First-principles data

At the TPSS level, rhombohedral AgVP₂ [R3̄m] shows a mean Fermi speed of 3.231 10⁵ m/s.

At the GFN1-xTB (tight binding) level, CuPt-ordered Ga₀.₅Al₀.₅As [R3m] (under uniaxial strain of -1.5% in the [11̄00] direction) shows a minimum optical phonon frequency ω_min at the Γ point (imaginary modes negative) of 41.86 1/cm.

At the DFT-PBE level, tetragonal Cd₂ZnN₂ [I4/mmm] shows a formation enthalpy of 0.30 eV per atom.

At the r²SCANh level, tetragonal ordered LaGa₀.₅In₀.₅O₃ [P4/mmm] shows a computed minimum direct band gap of 4.157 eV.

According to DFT-PBEsol, cubic TmNiAs [F4̄3m] (in the TmNiSb lattice) has a density of states N(E) averaged over approximately EF ± 0.2 eV of 3.292 states/eV per atom, a mean Fermi speed of 0.566 10⁵ m/s, a spin polarization near EF of -89.22 % and a highest spin moment of any atom of 1.486 μB.

According to DFT-PBE, FeB-type TiSi [Pnma] has a density of states N(E) averaged over approximately EF ± 0.2 eV of 0.311 states/eV per atom.

At the DFT-PBE level, hexagonal Na₄CaCS [P6̄m2] (+3% shear, axes [112̄0] and [0001]) (remark: doubtful) shows a density of states N(E) averaged over approximately EF ± 0.2 eV of 0.122 states/eV per atom.

At the PET-OMat-S (machine-learned potential) level, trigonal Pd₄Au₃Ag₂Sn₃ [P3̄m1] shows a B0 of 106 GPa.

At the DFT (LDA) level, tetragonal Mn₆PtNi [P4/mmm] shows a magnetization M of 0.15 μB/atom.

At the PBE+D3(BJ) level, CsCl-type CsI shows a volume per atom of 47.6 Å³/atom. When CsI (Pm-3m) is measured, the volume is 47.62 Å³/atom (diffraction).

According to MACE-MPA-0 (machine-learned potential), La2HfN2Te2 [P-6m2] has a formation enthalpy of -1.05 eV per atom.

At the SevenNet-l3i5 (machine-learned potential) level, rhombohedral ordered GaP₀.₈As₀.₂ [R3m] (under uniaxial strain of -1.6% in the [11̄00] direction) shows a volume per atom of 21.2 Å³/atom.

At the DFT-PBEsol level, orthorhombic Sb₃InO₄Se₂ [Amm2] (at 16 GPa) shows a volume per atom of 14.4 Å³/atom.

At the DFT-PBE level, TaSbO5 [I4mm] shows a formation enthalpy of -1.75 eV per atom.

According to DFT-PBEsol, AgGaO2 [P3m1] has a volume per atom of 13.2 Å³/atom. In the lab, AgGaO2 (Pna21) shows a volume of 13.59 Å³/atom (293 K, diffraction).

At the DFT-PBEsol level, Heusler Ni₂CuSn shows a volume per atom of 12.8 Å³/atom. Experiment gives it a volume of 13.05 Å³/atom (diffraction).

According to DFT-PBE, hexagonal ordered Ge₁.₅Si₁.₅N₄ [P6̄] (biaxial ε∥ = +2.4%, (112̄0) plane) has an E_strained − E_unstrained of 15.11 meV per atom and an avg. in-plane stress (+ = tension) of 8.758 GPa.

According to PET-OMat-S (machine-learned potential), orthorhombic PtNiGe₂ [Pmc2₁] (under uniaxial strain of +2.4% in the [010] direction) has an E_strained − E_unstrained of 2.859 meV per atom and a uniaxial stress (tension positive) of 2.418 GPa.

At the DFT-PBE level, cubic SrTiO₃ (biaxial ε∥ = +1%, (111) plane) shows a minimum optical phonon frequency ω_min at the Γ point (imaginary modes negative) of -165.9 1/cm, an average ε∞ of 6.391, a long-wavelength index of refraction (isotropic average) of 2.528 and a Δn (ne − no) of -0.012. In experiments on unstrained SrTiO3 (Pm-3m), the electronic permittivity is 5.8 (powder, infrared reflectivity fit) and the refractive index is 2.49 (average index). In experiments on unstrained SrTiO3 (phase not stated), the size of the birefringence is 0.0024 (single crystal, fully 18O-substituted, approximate low-temperature maximum, under 1.40 kV/cm along [110], rotating analyzer).

According to non-SCC DFTB (tight binding), β-quartz SiO₂ has a total-energy difference E − E_C2 of -23.20 meV per atom.

At the MACE-MPA-0 (machine-learned potential) level, monoclinic RuNbO₄ [P2₁/c] shows a minimum optical phonon frequency ω_min at the Γ point (imaginary modes negative) of 52.32 1/cm.

At the DFT-r2SCAN level, BaPbHf2O6 [Cm] shows a mean bond length between the Hf site and its 6 nearest neighbours of 2.087 Å.

According to vdW-DF-cx, BeCuO2 [I-42d] has a magnetization M of 0.25 μB/atom.

At the DFT-PBE level, cubic RuSi₂ [Fm3̄m] shows a density of states N(E) averaged over approximately EF ± 0.2 eV of 0.772 states/eV per atom and a mean Fermi speed of 5.398 10⁵ m/s.